Computed values

r²SCAN+rVV10 run on Na2LiPaSe4 (P2/m, monoclinic) finished: electron effective mass mn* (density of states) = 11 m₀, effective DOS Nc (T = 300 K) = 9.7e+20 cm⁻³, CB1–CB2 separation = 0.07 eV, mh = 1.3 m₀, valence-band density-of-states effective mass = 4.0 m₀, effective density of states in the valence band at 300 K = 2e+20 cm⁻³
r2SCAN run on Hf4Ru3Cu (Pmmm), 99Ru Mössbauer spectrum finished: mean IS (vs. metallic Ru) = 0.00 mm/s
r²SCAN+rVV10 run on cotunnite (plumbous chloride) (Pnma, orthorhombic) finished: main component Vzz of the EFG tensor at Pb = 4.70 ×10²¹ V/m², electric field gradient asymmetry η at the lead nucleus = 0.09
r2SCAN run on Mn5Al (Cmmm) finished: nearest-neighbour Mn–Mn distance = 2.63 Å, NN Mn–Al separation = 2.67 Å
r2SCAN run on Y2InSn (P21/m, monoclinic) (remark: metallic, and in good metals electrons carry most of the heat) finished: bulk-to-shear modulus ratio = 1.65, longitudinal wave velocity = 4.43 km/s, transverse sound velocity = 2.56 km/s, average acoustic velocity = 2.84 km/s, θD = 279 K, glass limit of κ_lat = 0.58 W/(m K)
r2SCAN run on AgGaSeS (I212121, orthorhombic) finished: centre of gravity of the occupied Se 4p states with respect to the top of the valence band = -2.73 eV, number of electrons in occupied 3p states per S atom = 4.7, centre of gravity of the occupied S 3p states with respect to the top of the valence band = -3.20 eV
r2SCAN run on MgTi5S10 (P-1, triclinic) finished: main component Vzz of the EFG tensor at Mg = -0.65 ×10²¹ V/m², electric field gradient asymmetry η at the magnesium nucleus = 0.16, unsigned quadrupole coupling constant (QCC) of Mg = 3.13 MHz, highest zero-field quadrupole resonance frequency of the Mg nuclei = 0.933 MHz
r²SCAN+U run on Na2Sr2NpO6 (C2/m, monoclinic) finished: calculated bandgap energy = 3.0 eV
r2SCAN run on RhPt9Al2 (P4/mmm, tetragonal) finished: ħω_p = 4.01 eV, Fermi-surface rms average of vF = 3.19 ×10⁵ m/s, ρ0λ product = 11.1 ×10⁻¹⁶ Ω m², lowest Drude plasma frequency = 3.28 eV, ħω_p (max) = 4.32 eV, figure of merit ρλ along the optimal transport axis = 9.85 ×10⁻¹⁶ Ω m²
r²SCAN+rVV10 run on NaTl2GaBr4 (P2/m, monoclinic) finished: number of electrons in occupied 4p states per Br atom = 5.4, centre of gravity of the occupied Br 4p states with respect to the top of the valence band = -2.80 eV
r2SCAN run on Mg2Ru2Ge (P4/mbm, tetragonal) finished: NN Ru–Ge separation = 2.41 Å, NN Mg–Ru separation = 2.74 Å
r2SCAN run on LaWFe11 (Imm2, orthorhombic) finished: number of electrons in occupied 5d states per La atom = 2.7, occupied La 5d band center relative to the Fermi level = -2.39 eV, number of electrons in occupied 4f states per La atom = 0.2, occupied La 4f band center relative to the Fermi level = -1.53 eV, number of electrons in occupied 5d states per W atom = 5.1, occupied W 5d band center relative to the Fermi level = -2.89 eV
r2SCAN run on Sr4CdTl3 (I4/mmm, tetragonal) finished: volume-normalised absorption cross-section of a small spherical particle in water over 400–700 nm = 35 μm²/μm³, volume-normalised absorption cross-section of a small spherical particle in water over 700–1350 nm = 5.3 μm²/μm³
r2SCAN run on K2Pd(CO3)2 (C2/m, monoclinic) finished: NN C–O separation = 1.24 Å, NN Pd–O separation = 2.03 Å, NN K–O separation = 2.71 Å
r²SCAN+rVV10 run on Mg4ZnO4(OH)2 (P-3m1, trigonal) finished: splitting of the top two valence bands = 0.00 eV
r2SCAN run on Sr2Zn2Sn (C2/m, monoclinic) finished: average QTAIM charge of Sr = 1.30 e, average QTAIM charge of Zn = -0.71 e, average QTAIM charge of Sn = -1.20 e
r2SCAN run on VNi4Pt (F-43m, cubic) finished: unscreened Drude plasma frequency ħω_p = 3.07 eV, lowest plasmon energy = 9.06 eV, quasi-static Q_LSPR (−ε1/ε2) at 633 nm = 0.41, solar absorptance αs (opaque) = 29 %, luminous transmittance T_lum for a 10 nm thin film = 13 %, ⟨ε2^inter⟩ (800–2500 nm) = 90
HSE06 run on GdHoAg2O4 (P-3m1, trigonal) (remark: 4f levels left out) finished: calculated bandgap energy = 3.8 eV
HSE06 run on Ca2P (I4/mmm, tetragonal) finished: calculated minimum direct energy gap = 0.29 eV, calculated Eg (with SOC) = 0.29 eV, calculated minimum vertical band gap in the presence of SOC = 0.29 eV
r²SCAN+rVV10 run on Cs2AmCl6 (I4/mmm, tetragonal) finished: VBM offset between the two spin channels = 0.88 eV, spin splitting between the conduction band edges = 2.21 eV
r2SCAN run on SrCuGa3 (Cmcm, orthorhombic) finished: NN Cu–Ga separation = 2.47 Å, NN Sr–Ga separation = 3.23 Å
r2SCAN run on Bi5Rh2O12 (C2/m, monoclinic) finished: reflectance trough wavelength = 650 nm, reflectance R(λ_dip) = 15 %
r²SCAN+rVV10 run on C6H8Cl4N4Pt (C2/c, monoclinic) finished: mean atomic volume = 13 Å³/atom; vs expt.: volume 12.89 Å³/atom (120 K, diffraction)
r2SCAN run on SrAg2GaGe (I4mm) finished: ε″ (interband, 0.5 eV) = 16, ε″ (interband, 0.75 eV) = 23, ε″ (interband, 1 eV) = 17, ε″ (interband, 1.25 eV) = 14, ε″ (interband, 1.5 eV) = 15, ε″ (interband, 2 eV) = 10